We ran r2SCAN meta-GGA on the tetragonal Sc₅Ir₄Ga(211) surface (space group P4/m, No. 83) and found that its surface energy σ is 1.78 J m-2.
When monoclinic (CO₂)(TeF₆) (space group P2/m, No. 10) is calculated with r²SCAN+rVV10, the magnetization M is 0.00 μB per atom.
We ran r2SCAN meta-GGA on Mo3Pd25In4 (space group Fm-3m) and found that its bulk modulus B is 177 GPa.
We ran r²SCANh on triclinic In₁₄CrGe₆S₂₈ (space group P1̄, No. 2) and found that its formation energy from the elements is -0.60 eV atom⁻¹.
When LiMg2AlV4O8 (space group C222) is calculated with r²SCAN+U, without spin-orbit coupling, averaged at 300 K, over all directions, the avg. mh* is 2.08 m_e.
We ran r2SCAN meta-GGA on hexagonal Dy₃(SeO₃)₄F (space group P6₃mc, No. 186) and found that its bulk modulus B is 57 GPa.
We ran r²SCAN+rVV10 on CsLiZn10Al2 (space group I4/m) (remark: 48% if the elements aren't told apart) and found that its largest {hkl} Wulff area fraction is 31 %.
When orthorhombic SrZnO₂ (strontium zinc oxide) (space group Pnma, No. 62) is calculated with HSE06 hybrid DFT, the calculated electronic band gap is 3.90 eV. In the lab, SrZnO2 (Pnma) shows a band gap of 3.95 eV (nanostructure, optical absorption edge).
We ran r2SCAN meta-GGA on tetragonal SrIr₄Al₂Si₂ (space group I4/mmm, No. 139) and found that its bulk modulus B is 162 GPa.
When La24AcAs23 (space group I4/mmm) is calculated with r²SCAN+rVV10, the mass density is 6.93 g/cc, the signed distance to the hull of all other phases (positive above) is 304 meV per atom, the cohesive energy is 5.12 eV atom⁻¹ and the total DOS at the Fermi energy is 0.30 per eV per atom.
We ran r2SCAN meta-GGA on rock-salt sodium fluoride (space group Fm3̄m, No. 225) and found that its cell volume per atom is 12.1 Å3/atom. Experiment gives it a volume of 12.49 Å³/atom (341 K, diffraction).
We ran r2SCAN meta-GGA on RbLa2Ti2TaO10 (space group P21/c) and found that its magnetization M is 0.00 μB per atom.
We ran r2SCAN meta-GGA on rodolicoite (ferric phosphate) and found that its largest local moment is 3.76 μ_B, its spontaneous magnetization is 0.00 T and its E(lowest non-FM order) − E(FM) is -24 meV per magnetic atom. When FePO4 (Pnma) is measured, the ordered moment is 4.15 μB (for Fe, at 2 K, by neutron diffraction, on a powder).
When monoclinic Sb₂Te₃ (antimony(III) telluride) (space group C2/m, No. 12) is calculated with r²SCAN+D4, the magnetization M is 0.00 μB per atom.
We ran r²SCAN+U on rhombohedral Cr₂Mo₃O₁₂ (chromium molybdate) (space group R3̄, No. 148) and found that its cell volume per atom is 16.7 Å3/atom.
When alpha-SrSiO3 (space group C2/c) is calculated with HSE06 hybrid DFT, the calculated smallest direct gap is 6.48 eV.